Q: What does PBEsol give for Pt<sub>8</sub>GeSi<sub>3</sub> (P2/m) (-0.5% isotropic strain within the (001) plane)?
A: The average volume per atom is 15.5 Å3/atom.

Q: What does PBEsol give for MoCuAl<sub>10</sub> (R-3)?
A: The average volume per atom is 15.3 Å3/atom.

Task: estimate the MACE-MPA-0 (machine-learned potential) result for hexagonal La2O2S (P-3m1) (-1.2% uniaxial strain along [0001]).
Answer: average volume per atom 19.8 Å3/atom
In the lab, unstrained La2O2S (P-3m1) shows a volume of 19.70 Å³/atom (diffraction).

Task: estimate the GFN1-xTB (tight binding) result for Sn<sub>5</sub>Ge<sub>3</sub> (Cm) (Cm ordering, 75% unlike pairs).
Answer: average volume per atom 29.6 Å3/atom

Task: estimate the PBE result for cubic diamond (C) (uniaxially strained by +1.5% along [001]).
Answer: average volume per atom 5.8 Å3/atom
When unstrained C (Fd-3m) is measured, the volume is 5.67 Å³/atom (293 K, diffraction).

Task: estimate the revPBE+D3(BJ) result for Ba<sub>2</sub>PCl (R-3m) (uniaxially strained by +0.8% along [11-20]).
Answer: average volume per atom 35.0 Å3/atom
In the lab, unstrained Ba2PCl (R-3m) shows a volume of 35.15 Å³/atom (diffraction).

Task: estimate the PBEsol result for LiInTe<sub>2</sub> (Fd-3m).
Answer: average volume per atom 26.2 Å3/atom

Task: estimate the PBE+D3(BJ) result for rutile SnO2 (P42/mnm) (-1.6% biaxial strain in the (001) plane).
Answer: average volume per atom 12.2 Å3/atom
When unstrained SnO2 (P42/mnm) is measured, the volume is 11.91 Å³/atom (diffraction).

Task: estimate the MACE-MPA-0 (machine-learned potential) result for Sb<sub>2</sub>Ga<sub>3</sub>As<sub>5</sub> (Cm) (remark: doubtful: the cells may differ in a second way, such as a distortion that only some of them made, so their differences needn't come from the stated change).
Answer: average volume per atom 26.7 Å3/atom

Task: estimate the PBEsol result for Co (Im-3m).
Answer: average volume per atom 10.5 Å3/atom
Experimentally, Co (Fm-3m) has a volume of 11.13 Å³/atom (diffraction).

Task: estimate the PBE result for RuGe (Pm-3m) (uniaxially strained by +1.2% along [001]).
Answer: average volume per atom 14.3 Å3/atom

Task: estimate the PET-MAD-S 1.6 (machine-learned potential) result for InAlNSb (Cm) (+2% biaxial strain in the (010) plane).
Answer: average volume per atom 20.7 Å3/atom